Calculated properties

Compound & Symmetry & Case & Functional & Remark & Result & experimental value \\
\hline
3C-carborundum & F-43m & - & GAM & - & volume 10.2 Å³/atom & volume = 10.35 Å³/atom (diffraction) \\
BaTiF6 (barium fluorotitanate) & Fm-3m & - & hybrid DFT (HSE06) & - & calculated band gap 7.19 eV & - \\
Ga5In3P8 & P3m1 & - & DFT (r2SCAN) & - & calculated density 4.383 g/cm^3; average nearest-neighbor distance ⟨dNN⟩ 2.404 Å; lattice parameter a 3.960 Å; length of lattice vector c 26.24 Å; average distance from the P site to its 4 nearest neighbors 2.439 Å & - \\
CrCo2Al & Fm-3m & +1% biaxial strain in the (001) plane & hybrid DFT (HSE06) & without LO-TO splitting & highest Γ-point phonon frequency 352 cm^-1 & - \\
Ca2MgSbAs & Cmc21 & - & PET-OMAD-S (machine-learned potential) & without LO-TO splitting & highest Γ-point phonon frequency 291 cm^-1 & - \\
OsSi4P4 & P1 & - & DFT (r2SCAN) & - & lattice parameter a 4.962 Å; length of lattice vector b 5.637 Å; length of lattice vector c 6.192 Å; calculated density 4.662 g/cm^3; average nearest-neighbor distance ⟨dNN⟩ 2.274 Å; shortest bond length from P to its first coordination sphere 2.220 Å & - \\
HfPtSi & F-43m & +1% uniaxial strain along [001] & SCAN & - & volume 18.2 Å³/atom & unstrained HfPtSi (Pnma): volume = 15.91 Å³/atom (diffraction) \\
TiCu2 & P4/nmm & - & PET-MAD-S 1.6 (machine-learned potential) & - & bulk modulus K 127 GPa & - \\
Fe2PtPd & Cmmm & - & DFT (PBEsol) & - & lattice parameter a 5.357 Å; length of lattice vector b 7.416 Å; length of lattice vector c 2.677 Å; calculated density 12.90 g/cm^3; average nearest-neighbor distance ⟨dNN⟩ 2.650 Å & - \\
Ca3In3S3ICl2 & Cm & - & optB88-vdW & doubtful: it includes the strain energy of another functional's geometry & formation energy -1.68 eV per atom & - \\
Al2In & Pmmn & - & DFT (PBEsol) & - & calculated band gap 0.00 eV & - \\
CuAg3 & Pm-3m & on the lattice of PdAg3 & rMS-RPBEl & - & electronic density of states near the Fermi level (within about 0.2 eV) 0.276 states/eV per atom & - \\
Hg3Zn2Te5 & I-4m2 & -1.2% uniaxial strain along [001] & PET-OMAD-S+D3(BJ) (machine-learned potential) & - & E_strained − E_unstrained 0.316 meV/atom; uniaxial normal stress (compression negative) -0.281 GPa & - \\
TaWMo4 & Cmmm & -3% biaxial strain in the (010) plane & rev-vdW-DF2 & - & electronic density of states near the Fermi level (within about 0.2 eV) 0.481 states/eV per atom; E_strained − E_unstrained 49.34 meV/atom; mean in-plane stress σ∥ (positive = tensile) -16.95 GPa & - \\
LiGaSeS & I212121 & -1.5% biaxial strain in the (001) plane & hybrid DFT (HSE06) & without LO-TO splitting & highest Γ-point phonon frequency 372 cm^-1 & - \\
Nb2IrCo3 & R-3m & - & PBEsol+SOC & - & calculated band gap 0.00 eV & - \\
TaPt2 & Immm & - & hybrid DFT (HSE06) & doubtful: it includes the strain energy of another functional's geometry & formation energy -0.90 eV per atom & - \\
NaNiO2 (sodium nickel dioxide) & P21/c & +1.5% shear strain between [100] and [010] & DFT (r2SCAN) & without LO-TO splitting & highest Γ-point phonon frequency 585 cm^-1 & - \\
MgBe2ZnSe2S2 & P2 & - & DFT (r2SCAN) & - & electron effective mass m* 0.39 m_e & - \\
Al2BP3 & I-4m2 & +6.75% shear strain between [001] and [110] & DFT (PBEsol) & without LO-TO splitting & highest Γ-point phonon frequency 647 cm^-1 & - \\
In6Bi2SbTe2Se & Cm & - & PET-MAD-S 1.6 (machine-learned potential) & - & volume 29.0 Å³/atom & - \\
Sr2ZnTe2F2 & P-4m2 & +2.4% biaxial strain in the (100) plane & DFT (PBEsol) & - & lowest ω_opt(Γ) (< 0 if imaginary) 58.68 cm^-1; average ε∞ 5.796; direction-averaged n(0) 2.408 & - \\
hexagonal magnesium boronitride & - & +1.5% biaxial strain in the (0001) plane & r2SCANh & - & calculated minimum direct band gap 2.332 eV; E_strained − E_unstrained 3.799 meV/atom; mean in-plane stress σ∥ (positive = tensile) 3.206 GPa & - \\
Sn3Si5 & I-42m & - & vdW-DF3-opt2 & - & volume 25.5 Å³/atom & - \\
SrPd2Sb & R-3m & - & hybrid DFT (HSE06) & - & calculated band gap 0.00 eV & - \\
B7NAs6 & R3 & - & AK13 & - & calculated band gap 2.21 eV & - \\
Ba2LaTaO6 & I4/m & - & DFT (PBEsol) & without LO-TO splitting & highest Γ-point phonon frequency 777 cm^-1 & - \\
CuSiAsO & R3m & - & HLE17 & - & hole effective mass (harmonic mean over directions) 0.553 m_e & - \\
TiSi4C5 & Cm & - & hybrid DFT (HSE06) & - & volume 11.0 Å³/atom & - \\
ZnAlSbTe & R3m & - & DFT (PBEsol) & doubtful & average ε∞ 10.56; direction-averaged n(0) 3.249 & - \\
CuSiO3 (copper(II) metasilicate) & Pmma & -3% uniaxial strain along [010] & r2SCAN+D3(BJ) & not the ground state & lowest ω_opt(Γ) (< 0 if imaginary) 48.05 cm^-1 & - \\
beta-cobalt(II) pyroarsenate & - & - & mBJ & - & electron effective mass m* 0.46 m_e & - \\